C14 Laves phase KAu2 (P63/mmc): calculated and measured properties

Lattice constant c: calculated: DFT-PBE 9.85 Å | expt.: 9.791 Å (diffraction)
Volume: calculated: CHGNet 0.3.0 (machine-learned potential) 25.09 Å³/atom; PET-MAD-S 1.6 (machine-learned potential) 22.88 Å³/atom; DFT-r2SCAN 22.8 Å³/atom; DFT-PBE 23.71 Å³/atom | expt.: 22.34 Å³/atom (diffraction)
Lattice constant a: calculated: DFT-PBE 5.767 Å | expt.: 5.623 Å (diffraction)